Calculated properties

TiAl3-type VPt3, (100) biaxial strain, ε∥ = +3%, ε⊥ = 0 by BEEF-vdW => net moment 0.2 μB per atom [measured: unstrained VPt3 (I4/mmm): saturation moment per atom = 0.025 μB (4.2 K, high-field magnetization to 150 kOe)]